Computed values

orthorhombic Au₃Nb₁₃ [Pmmm, #47], neutral Au_Nb (site 3 of 6), periodic cell with 32 atoms by GGA-PBEsol => density of states within about 0.4 eV of the Fermi level 1.003 states/eV per atom
D88 Ti₅Si₃ by LAK => density of states within about 0.4 eV of the Fermi level 0.628 states/eV per atom
YScAl2N4 [R3m], (11-20) surface, 7.8 Å film by HSE => surface energy 2.22 J/m2
cubic Co₆BSn₂ [Fm3̄m, #225] by r²SCAN => bulk modulus 202 GPa
(1 0 0)-oriented tetragonal Al₂Ag₂Sr surface [I4/mmm, #139], 6.5-Å-thick slab by r²SCAN => density of states within about 0.2 eV of the Fermi level 0.439 states/eV per atom
Hf2PdAu3 [P4mm], Ti substituting for Hf (next to 9 Au and 1 Pd), 1 in 8 by r²SCAN => substitution energy 0.47 eV
tetragonal BaH₅O₃Cl [P4/nmm, #129], Y_Ba, site fraction 1/4 by rVV10 => substitution energy 2.56 eV
Sc5Al3 [C2/m], Zn substituting for Al (next to 12 Sc), 1 in 12 by r²SCAN => lattice constant a 6.126 Å, lattice constant b 6.126 Å, lattice constant c 9.277 Å, mean distance from the doped site to its 12 nearest neighbours 3.142 Å, change in volume per atom -0.373 %
FeSi-type RuSi, Te_Ru, site fraction 1/16 by GGA-PBEsol (remark: doubtful: the moment doesn't fit the electron count, so bands are partly filled on this k-mesh) => calculated gap between filled and empty levels 0.000 eV
hexagonal HfPo [P6₃/mmc, #194], neutral Va_Hf, periodic cell with 36 atoms by optB88-vdW => density of states within about 0.4 eV of the Fermi level 0.545 states/eV per atom
tetragonal Ag₄LaBa₃ [P4/mmm, #123], neutral Laᵢ, periodic cell with 32 atoms by GGA-PBEsol => density of states within about 0.4 eV of the Fermi level 0.835 states/eV per atom
Sb4Se3 [C2/m] by TM => density of states within about 0.4 eV of the Fermi level 0.131 states/eV per atom
hexagonal Ni₆ZrSi₄ [P6̄m2, #187] by BEEF-vdW => density of states within about 0.4 eV of the Fermi level 0.523 states/eV per atom
γ′-Co₄N by r2SCAN+rVV10 => density of states within about 0.4 eV of the Fermi level 0.865 states/eV per atom, spin polarisation near the Fermi level -78.37 %, largest spin moment on one atom 2.107 μB; vs lab value: Co4N (Pm-3m): ordered moment 1.43 μB (film, for Co, 300 K, XMCD)
monoclinic VMoS₃Se [Cm, #8], two-dimensional structure, layer count 1 by r2SCAN+D3(BJ)+SOC => formation energy -0.88 eV/atom
GaAl2As2Sb [Imm2], neutral As vacancy, 30-atom cell, from the pure elements by LDA (remark: doubtful: it includes the strain energy of another functional's geometry) => formation energy 3.94 eV
tetragonal Al₃In₂PAs₄ [I4̄m2, #119] by EV93 => calculated widest gap near the Fermi level 1.511 eV, calculated gap between filled and empty levels 1.511 eV
monoclinic Ga₄PdSc [P2₁/m, #11], neutral Pd_Ga (6-fold site), 24-site supercell, all Δμ = 0 relative to the elemental phases by N12 (remark: doubtful: it includes the strain energy of another functional's geometry) => formation energy -0.78 eV
monoclinic MoW₄Nb [C2/m, #12] by r²SCAN => density of states within about 0.4 eV of the Fermi level 0.419 states/eV per atom
hexagonal Mn₂RbCsBr₆ [P6̄m2, #187] by HISS (remark: not the ground state) => volume 33.2 Å³/atom
monoclinic H₂Cd₂SO₆ [C2/c, #15], Ga_Cd, site fraction 1/8 by GGA-PBEsol => substitution energy 0.59 eV
HfSe₃, two-dimensional structure by HSE => ionization energy 5.81 eV
(1 0 0)-oriented orthorhombic Ga₂Hf surface [Cmmm, #65], 5.9-Å-thick slab by r²SCAN => surface energy 1.66 J/m2
tetragonal Zn₂AuCaGe [I4mm, #107], neutral Va_Zn, 25-site supercell, all Δμ = 0 relative to the elemental phases by PET-MAD-S 1.6 (machine-learned potential) => formation energy 1.20 eV